DFT results

Pb2SSe (Amm2) by LDA (VWN) -> computed VBM–CBM gap 0.6 eV; vs measured: PbS0.5Se0.5 (alloy, Fm-3m): band gap 0.33 eV (300 K)
zinc blende SiGe, -1.2% biaxial strain in the (110) plane by PBE+rVV10L -> computed VBM–CBM gap 0.4 eV; vs measured: Si0.5Ge0.5 (alloy, amorphous): optical gap 1.45 eV (film, hydrogenated a-Si,Ge:H, about 50 at.% Ge, glow discharge, Tauc plot)
cubic lanthanum aluminate (Pm-3m), +1% biaxial strain in the (001) plane by r²SCAN -> computed VBM–CBM gap 3.8 eV; vs measured: unstrained LaAlO3 (perovskite, R-3c): band gap 5.6 eV
Ca<sub>2</sub>SbH (P-6m2), at 6 GPa by HSE06@PBE -> computed VBM–CBM gap 2.1 eV
HfZr2TiO8 (C222), +1.5% shear strain between [010] and [100] by LDA -> computed VBM–CBM gap 3.0 eV
GeSi<sub>2</sub>O<sub>6</sub> (C2), +2.4% uniaxial strain along [001], other dimensions held by LDA -> computed VBM–CBM gap 5.2 eV
Sr4Cl5F3 (P-43m), on the lattice of Ca4Cl5F3 by HSE06@PBE -> computed VBM–CBM gap 6.9 eV
Ga<sub>6</sub>P<sub>2</sub>AsSb<sub>3</sub> (Pm), -2.4% biaxial strain in the (001) plane, other dimensions held by AM05 -> computed VBM–CBM gap 0.0 eV
NaRb<sub>3</sub>H<sub>4</sub> (Pmmm), +0.5% uniaxial strain along [010] by LDA -> computed VBM–CBM gap 1.7 eV
corundum-type titanium(III) oxide by revPBE -> computed VBM–CBM gap 0.0 eV; vs measured: band gap 0.1 eV (corundum, approximate, low-temperature insulating phase)
gamma-tellurium dioxide, -1% biaxial strain in the (100) plane by PBE0@PBE -> computed VBM–CBM gap 4.8 eV; vs measured: unstrained TeO2 (P41212): band gap 3.58 eV (powder, 295 K, diffuse reflectance)
B20 CoSi (P213) by PBE0 -> computed VBM–CBM gap 0.5 eV